First-principles data

r2SCAN+U run on Ba2FeWO6 [I4/mmm] finished: V/N = 14 Å³ per atom; vs lab value: volume 13.38 Å³/atom (diffraction)
DFT-PBE run on SnMnPd2 [#123] finished: V/N = 17 Å³ per atom; vs lab value: SnMnPd2 (Fm-3m): volume 16.25 Å³/atom (diffraction)
r2SCAN+U run on CdFeF6 [P-31c] finished: V/N = 13 Å³ per atom
DFT-r2SCAN run on W2Na2O7 [#139] finished: V/N = 13 Å³ per atom; vs lab value: W2Na2O7 (Cmce): volume 14.36 Å³/atom (diffraction)
DFT-HSE06 run on CoKF4 [#160] finished: V/N = 14 Å³ per atom
r2SCAN+rVV10 run on 1T-PdSe2 [#164] finished: V/N = 20 Å³ per atom; vs lab value: PdSe2 (Pbca): volume 21.20 Å³/atom (diffraction)
DFT-r2SCAN run on FeSi-type TcSi finished: V/N = 13 Å³ per atom
DFT-r2SCAN run on Hg4CaBaP4 [#119] finished: V/N = 28 Å³ per atom
DFT-r2SCAN run on NaPtAs [P213] finished: V/N = 22 Å³ per atom
r2SCAN+rVV10 run on CeSeSI2 [#12] finished: V/N = 35 Å³ per atom
DFT-r2SCAN run on Fe4Tl2O7 [#8] finished: V/N = 15 Å³ per atom
DFT-PBE run on Pt3Ta [#59] finished: V/N = 16 Å³ per atom; vs lab value: volume 15.39 Å³/atom (diffraction)
r2SCAN+D3 run on t-VLaO4 finished: V/N = 15 Å³ per atom; vs lab value: VLaO4 (P21/c): volume 13.91 Å³/atom (diffraction)
r2SCAN+rVV10 run on MnLiSb [#216] finished: V/N = 22 Å³ per atom
DFT-r2SCAN run on HgV2O6 [C2/m] finished: V/N = 13 Å³ per atom; vs lab value: HgV2O6 (Pbca): volume 11.69 Å³/atom (293 K, diffraction)
DFT-HSE06 run on HfBe2C2 [P-3m1] finished: V/N = 9 Å³ per atom